GFN1-xTB (tight binding) run on trigonal ordered W0.5Mo0.5S0.75Se1.25 [P3m1, #156], at 6 GPa finished: volume = 16.9 Å³ per atom
r2SCAN run on monoclinic YLuSi2O7 [C2/m, #12], -0.5% biaxial strain in the (100) plane finished: lattice constant a = 10.51 Å, lattice constant b = 8.867 Å, lattice constant c = 6.796 Å, density = 5.111 g/cm³, mean distance to the nearest neighbour = 1.735 Å, shortest distance from Y to its first shell of neighbours = 2.235 Å
PBEsol run on orthorhombic AgCuO [Cmcm, #63], +3% biaxial strain in the (100) plane, other dimensions held finished: theoretical smallest direct gap = 0.986 eV
HSE06@PBE run on monoclinic ordered Li2Si0.5Ge0.5O3 [Cm, #8] finished: theoretical smallest direct gap = 6.413 eV
SevenNet-l3i5 (machine-learned potential) run on rhombohedral InFe3O6 [R3, #146], -1% biaxial strain in the (0001) plane finished: volume = 11.1 Å³ per atom
PBEsol run on hexagonal TaV2C3 [P-6m2, #187] finished: density of states within about 0.4 eV of the Fermi level = 0.565 states/eV per atom
PBE run on corundum-type indium(III) oxide [R-3c, #167], +1.2% biaxial strain in the (0001) plane (remark: without LO-TO splitting) finished: top optical phonon = 552 cm⁻¹ [experimental value: In2O3 (R-3c): highest zone-centre phonon 590 cm⁻¹ (the highest Raman-active mode, of Eg symmetry, at room temperature, by Raman scattering, on a powder)]
PBE run on hexagonal RuBC [P-6m2, #187], on the lattice of FeBC finished: density of states within about 0.2 eV of the Fermi level = 0.780 states/eV per atom, mean Fermi velocity = 3.932 10⁵ m/s
MACE-MPA-0 (machine-learned potential) run on monoclinic FeCo2Pd5 [Pm, #6] finished: volume = 14.1 Å³ per atom
HSEsol run on BiSb3Se3Te3 [R3m], -2.25% biaxial strain in the (001) plane finished: theoretical band gap = 0.30 eV
r2SCAN run on trigonal Al2InGa3As6 [P31m, #157], +1.6% biaxial strain in the (0001) plane finished: theoretical band gap = 0.70 eV
PBE0@PBE run on tetragonal ordered Hf0.5Zr0.5O2 [P-4m2, #115], +1.6% biaxial strain in the (110) plane finished: theoretical smallest direct gap = 6.993 eV